Tb2PtAl6Si4 (R-3m): calculated and measured properties

Volume. Calculations give 19.67 Å³/atom with DFT (PBE) and 19.48 Å³/atom with DFT (r2SCAN). Measurements give 19.55 Å³/atom (293 K, diffraction).

Lattice constant c. Calculations give 50.38 Å with DFT (PBEsol). Experiment gives 50.993 Å (293 K, diffraction).

Lattice constant a. Calculations give 4.129 Å with DFT (PBEsol). In the lab it is 4.155 Å (293 K, diffraction).